Computed values

CuPS (010) in No. 62, slab thickness = 5.3 Å by DFT-HSE06 → electron affinity χ 3.35 eV
AsP in No. 12, free-standing 2D crystal, number of layers: 5 by HSE06+D3(BJ) → calculated band gap Eg 0.00 eV [expt.: bulk AsP (alloy, Cmce): band gap 0.23 eV (FTIR absorption)]